Computed values

- rhombohedral V3Cr2 (R-3m, no. 166): SevenNet-l3i5 (machine-learned potential) (remark: without LO-TO splitting) highest optical phonon frequency at Γ 270 cm⁻¹
- rhombohedral Sc3VRu4 (R-3m, no. 166), -1.5% biaxial strain in the (0001) plane: r²SCAN lattice strain Δd/d_0 of the (0001) planes 1.602 %
- cubic Cs2KVI6 (Fm-3m, no. 225): r²SCAN ΔE_f -1.45 eV per atom
- orthorhombic In4NAs3 (Pmm2, no. 25): GGA-PBEsol ΔE_f -0.05 eV per atom
- CsCdN3O6 (R3): HSE06@PBE calculated minimum direct band gap 4.147 eV
- tetragonal ZrPt8 (I4/mmm, no. 139): v2-sregTM DOS within ~0.2 eV of E_F 0.922 states/eV per atom
- cubic Li6PO5I (F-43m, no. 216), +3% biaxial strain in the (001) plane: QSGW calculated bandgap 8.84 eV
- rhombohedral MnHgTe2 (R-3m, no. 166), spins tetrahedral: GGA-PBEsol DOS within ~0.4 eV of E_F 0.592 states/eV per atom, largest atomic spin magnetic moment 2.931 Bohr magnetons
- LaCu3O4 (Pm-3n): HSE06 calculated bandgap 0.00 eV
- tetragonal VW2Pd12 (I4/m, no. 87): r²SCAN volume per atom 14.7 Å³/atom
- tetragonal CoPtCu3Al3 (P4mm, no. 99): GGA-PBEsol magnetization M 0.07 Bohr magnetons per atom
- rhombohedral K5H4Br (R-3m, no. 166): r²SCAN calculated bandgap 4.02 eV
- monoclinic Zr4Co4AlGa (C2/m, no. 12): r²SCAN lattice parameter a 8.541 Å, unit cell dimension b 5.222 Å, unit-cell parameter c 7.995 Å, mass density 7.352 g cm⁻³, mean nearest-neighbour distance 2.510 Å, conventional-cell β 117.9 degrees
- rhombohedral Ge3Si4C3 (R3m, no. 160), at 6 GPa: PET-OMat-S (machine-learned potential) volume per atom 14.4 Å³/atom
- COTe (R3m): rVV10 incompressibility 9 GPa
- tetragonal Co2ZrSi2 (I4/mmm, no. 139), -1.5% biaxial strain in the (100) plane: PBEsol+DMFT highest long-lived on-site d-electron moment in the paramagnetic (PM) phase 0.139 Bohr magnetons, highest instantaneous on-site magnetic moment of the d electrons 1.347 Bohr magnetons, quasiparticle mass enhancement 1.244
- C26H8Br2F14N2O4 (P-1), at 2 GPa: HSE06+D3 (remark: doubtful: two programs disagree under rVV10) CBM effective mass 2.04 m0
- tetragonal K3CuS2 (I4_1/amd, no. 141): r²SCAN (remark: doubtful) directionally averaged hole effective mass (harmonic mean) 2.772 m0
- tetragonal CClN (I4mm, no. 107), at 1.5 GPa: r²SCAN+D3(BJ) volume per atom 20.0 Å³/atom; vs measured: CClN (Pmmn) at ambient pressure: volume 21.63 Å³/atom (diffraction)
- triclinic CdGa2S2Se2 (P1, no. 1): HSE06 calculated minimum direct band gap 2.718 eV, polycrystalline shear modulus in the Voigt-Reuss-Hill approximation 21.98 GPa, VRH Young's modulus 55.39 GPa, Poisson's ratio (Voigt–Reuss–Hill average) 0.260, polycrystalline longitudinal elastic wave velocity v_l 3.864 km s⁻¹, v_t (polycrystal) 2.200 km s⁻¹
- tetragonal Ti8Ru (I4/mmm, no. 139), at 12 GPa: r²SCAN lattice parameter a 9.565 Å, unit-cell parameter c 2.993 Å, mass density 5.870 g cm⁻³, mean nearest-neighbour distance 2.648 Å, average distance from the Ru site to its 14 nearest neighbors 2.840 Å
- triclinic C8H6N2O2Se4 (P-1, no. 2): rVV10 directionally averaged hole effective mass (harmonic mean) 0.418 m0
- L12 ScIr3, at 2 GPa: LDA volume per atom 14.4 Å³/atom
- CsMg2Zn2As3 (Pmmm): PET-MAD-S 1.6 (machine-learned potential) (remark: without LO-TO splitting) highest optical phonon frequency at Γ 307 cm⁻¹